Compound; Theory; C33 [GPa]; C44 [GPa]; C66 [GPa]; expt.
eulytite (Bi4Si3O12); revPBE+D3; 146; 50.0; 50.0; -
B2 TiFe; vdW-DF-cx; 414; 78.6; 78.6; C44 = 74.9 GPa (B2 (CsCl type), ultrasonic resonance and velocity)